When V2O5 (Pmmn) is measured, the volume is 12.65 Å³/atom (diffraction). When V2O5 (Cmmm) is calculated with DFT-PBEsol, the volume is 11.3 Å³ per atom. We ran DFT-PBE on InY2N3 (P-3m1, no. 164) and found that its volume is 14.1 Å³ per atom. When InGa3TeSe3 (P3m1) (+3% uniaxial strain along [11-20], other dimensions held) is calculated with PBE+D3(BJ), the mean distance to the nearest neighbour is 2.550 Å, the shortest distance from In to its first shell of neighbours is 2.620 Å and the longest distance from In to its first shell of neighbours is 2.794 Å. We ran DFT-PBE on WTaN2 (Imm2, no. 44) (+1% (001) biaxial strain) and found that its lattice constant a is 2.953 Å, its lattice constant b is 5.835 Å, its lattice constant c is 5.012 Å, its density is 15.11 g/cm³, its mean distance to the nearest neighbour is 2.212 Å and its shortest distance from Ta to its first shell of neighbours is 2.228 Å. When CdCo5O6 (P3m1) (at 8 GPa) is calculated with DFT-PBE, the lattice constant a is 3.185 Å, the lattice constant c is 16.04 Å, the density is 5.926 g/cm³ and the mean distance to the nearest neighbour is 1.944 Å. We ran MACE-MPA-0+D3(BJ) (machine-learned potential) on 3R-WS2 (R3m, no. 160) (under uniaxial strain of +2% in the [0001] direction) and found that its energy relative to the unstrained cell is 0.926 meV/atom and its uniaxial stress, positive in tension is 0.819 GPa. When a 2D slab of CdSnSe2 is calculated with DFT-r2SCAN, the calculated smallest direct gap is 2.069 eV. We ran DFT-PBEsol on dhcp Al (+1% (0001) biaxial strain) (remark: without LO-TO splitting) and found that its top optical phonon is 321 cm⁻¹. When AuSbTe2 (R3m, no. 160) (-0.5% (0001) biaxial strain) is calculated with DFT (LDA), the volume is 26.2 Å³ per atom. We ran DFT-PBEsol on monoclinic WO3 (P21/c, no. 14) (+1.6% (001) biaxial strain) (remark: doubtful) and found that its hole mass (harmonic mean over directions) is 1.766 m_e. We ran DFT-PBE on FeI3O9 (P63, no. 173) (remark: not the ground state) and found that its volume is 15.7 Å³ per atom. We ran HSE06@PBE on Al4GaInN6 (Cm, no. 8) and found that its calculated smallest direct gap is 3.712 eV.